## NaSnN (space group P6_3mc, No. 186)
WC results
calculated smallest valence-to-conduction band gap at the same k-point: 1.388 eV

## KLaHf2O6 (space group I-42m, No. 121), under uniaxial strain of -1.5% in the [001] direction
DFT-PBE results
calculated smallest valence-to-conduction band gap at the same k-point: 3.976 eV

## 14H-SiC
revPBE results
calculated smallest valence-to-conduction band gap at the same k-point: 2.917 eV
observed: SiC (cubic, F-43m): smallest direct gap = 6.0 eV (300 K)

## ordered Cd0.5Zn0.5S0.5Se0.5 (space group P3m1, No. 156)
PBE+D3(BJ) results
calculated smallest valence-to-conduction band gap at the same k-point: 0.727 eV
observed: Cd0.5Zn0.5S0.5Se0.5 (wurtzite, P63mc): band gap = 2.43 eV (film, 300 K, optical transmission)